Simulation summary

At the PBEsol+DMFT level, C6H8Cl6Cu2N4 (space group P-1) (remark: not the ground state) shows a highest long-lived on-site d-electron moment in the paramagnetic (PM) phase of 0.052 Bohr magnetons, a largest equal-time local magnetic moment of any d shell of 0.334 Bohr magnetons and a quasiparticle mass enhancement 1/Z of 1.010.
According to MACE-MPA-0 (machine-learned potential), Ti3MoCo2Si2Ge (space group Ima2) has a ΔH_f of -0.70 eV atom⁻¹.
According to HSE06, Zn2Sn2As3P (space group C2) (remark: doubtful: it includes the strain energy of another functional's geometry) has a ΔH_f of -0.26 eV atom⁻¹.
According to optPBE-vdW, Mn2CoGe (space group P4/mmm) has an atomic volume of 12.2 Å³/atom.
At the GGA-PBEsol level, EuNiGe3 (space group I4mm) shows a crystal density of 7.971 g cm⁻³, a mean nearest-neighbor separation of 2.480 Å, a lattice parameter along the a axis of 4.288 Å, a c of 9.711 Å and a mean bond length between the Ni site and its 5 nearest neighbours of 2.335 Å. In experiments on it, a = 4.337, c = 9.88 Å (BaNiSn3-type tetragonal, 300 K, powder XRD).
At the DD-PBE0 level, Li2Ti7Nb6O30 (space group P3) (uniaxial strain ε = -3% along [1-100]) shows a calculated energy band gap of 4.16 eV.
According to RS-DDH, HfPtSSe3 (space group Pm) has a calculated direct gap E_g,dir of 1.064 eV.
At the PET-OMat-S (machine-learned potential) level, Sr2Pd4As3 (space group I-4m2) shows a Hill-averaged shear modulus G_H of 26.38 GPa, a Young's modulus E in the Hill approximation of 71.36 GPa, a C11 of 115.3 GPa, a C12 of 52.51 GPa, a C13 of 66.66 GPa and a C33 of 129.1 GPa.
According to HSE06, Fe11Si5 (space group Pm-3m) (remark: doubtful) has a ΔH_f of -0.07 eV atom⁻¹.
According to r²SCAN, AgZnAlSe3 (space group Cc) has a directionally averaged hole effective mass (harmonic mean) of 0.959 m0 and an E_rel (reference: Cm ordering, 71% unlike pairs) of -2.123 meV/atom.
At the CHGNet 0.3.0+D3(BJ) (machine-learned potential) level, InBiSb2O8 (space group I-4) (remark: without LO-TO splitting) shows a maximum zone-center phonon frequency (no LO-TO splitting) of 632 cm-1.
According to HSE06, B5PN2Sb2 (space group I-4m2) has a calculated direct gap E_g,dir of 0.922 eV.